RhPt5, (100) film, about 10 Å thick
functional: DFT (LDA)
density of states within about 0.2 eV of the Fermi level: 1.817 states/eV per atom

As2AuBaPt (Cmme), Sr_Ba center, 1 of 6 replaced
functional: OFR2
density of states within about 0.4 eV of the Fermi level: 0.301 states/eV per atom

CNbV (C2/m), neutral antisite vanadium on the Nb sublattice, relative to the pure elements, supercell of 36 atoms
functional: DFT (r2SCAN)
formation energy: 0.0 eV

B2 ruthenium monoaluminide (Pm-3m), Co_Ru center, 1 of 16 replaced
functional: hybrid DFT (HSE06)
substitution energy: 0.5 eV

Pt5Ni4 (I4/mmm)
functional: MEAM (force field)
bulk modulus: 239 GPa

HgINO3 (Pnma), nanosheet, 1 layer thick
functional: HSEsol
computed smallest direct gap: 4.035 eV

Br2ClIn (C2), Cl_Br[0] center (site 1 of 2), relative to the pure elements, supercell of 32 atoms
functional: HSE06+D3(BJ)
remark: doubtful: it includes the strain energy of another functional's geometry
formation energy: -0.2 eV

Fe5Pt (P-1)
functional: HSE12s
remark: doubtful: the cell isn't fully relaxed
volume: 14 Å³ per atom

AlIn2N3 (R3), As_N center (site 2 of 4), 1 of 24 replaced
functional: DFT (PBEsol)
substitution energy: 2.7 eV

AgBi2ClSe3(010) surface (P2_1/m), film thickness 4.1 Å
functional: hybrid DFT (HSE06)
computed smallest direct gap: 2.243 eV

SiP (R3m)
functional: DFT (r2SCAN)
computed smallest direct gap: 2.297 eV
lab value: SiP (Cmc21): band gap = 1.71 eV

SeTe3Zr2 (P-3m1), nanosheet, 1 layer thick
functional: MS-B86bl
density of states within about 0.2 eV of the Fermi level: 0.166 states/eV per atom

AsCuGa2Se2 (I-4m2), Bi_Se center, 1 of 10 replaced
functional: hybrid DFT (HSE06)
remark: doubtful: a hybrid seldom loses a moment, so this one has probably kept a false state from its start
computed widest gap near the Fermi level: 0.346 eV
computed gap between filled and empty levels: 0.000 eV
net spin moment of the cell: 0.000 μB
largest spin moment on one atom: 0.000 μB

FeLaSi2(100) surface (Cmcm), film thickness 8.2 Å
functional: DFT (r2SCAN)
work function: 3.6 eV

C5Hf6O (C2/m), V_C[0] center (site 2 of 3), relative to the pure elements, supercell of 36 atoms
functional: DFT (r2SCAN)
formation energy: 2.3 eV

Mg2Au9 (C2/m), (001) surface, 18.7 Å film
functional: MS1
density of states within about 0.2 eV of the Fermi level: 0.289 states/eV per atom